TiO2(B) (C2/m) / revPBE / calculated lowest direct bandgap 2.899 eV [observed: TiO2 (anatase, I41/amd): smallest direct gap = 3.5 eV]
hexagonal AuSn (P6$_{3}$mc, No. 186), fixed SnGe cell / PBEsol / average nearest-neighbor distance 2.643 angstrom / average of the 4 shortest interatomic distances from the Au site 2.646 angstrom
SnPbBr$_{4}$, nanosheet / LDA / calculated E$_{g}$ 2.07 eV
YGa3 (Pm-3m) / r2SCAN / density ρ 6.460 g/cm³ / average nearest-neighbor distance 3.003 angstrom / a-axis lattice constant 4.247 angstrom / average of the 12 shortest interatomic distances from the Y site 3.003 angstrom
Hg2MoO4, sheet / r2SCAN / calculated E$_{g}$ 2.64 eV
MgZn2O3 (Pmm2) / PBEsol (remark: doubtful: it includes the strain energy of another functional's geometry) / heat of formation -1.88 eV/atom
Ca2CuO2Cl2 (I4/mmm), -1.2% biaxial strain in the (001) plane / PBEsol / volume per atom 15.5 Å³/atom [observed: unstrained Ca2CuO2Cl2 (I4/mmm): volume = 15.99 Å³/atom (diffraction)]
rhombohedral ordered PbGe$_{0.5}$Sn$_{0.5}$ (R3m, No. 160) / PBE / Debye characteristic temperature from elastic data 129.5 K
SnGe4Te5 (Cm), +1.2% biaxial strain in the (001) plane / r2SCAN / hole effective mass m$_{h}$* harmonically averaged over directions 0.180 m₀ / E$_{strained}$ − E$_{unstrained}$ 2.058 meV/atom / ⟨σ$_{∥}$⟩ (tension positive) 0.958 GPa
La2NiLiSb4 (P-4m2) / PBEsol / calculated E$_{g}$ 0.00 eV
tetragonal ordered PbS$_{0.8}$Se$_{0.2}$ (I$\bar{4}$m2, No. 119) / optB86b-vdW+U (remark: doubtful) / hole effective mass m$_{h}$* harmonically averaged over directions 0.598 m₀
Ti2Mo2C3Si (P63/mmc), -1.6% biaxial strain in the (0001) plane / PBE / DOS near E$_{F}$ (about ±0.4 eV) 0.459 states/eV per atom / E$_{strained}$ − E$_{unstrained}$ 8.341 meV/atom / ⟨σ$_{∥}$⟩ (tension positive) -7.302 GPa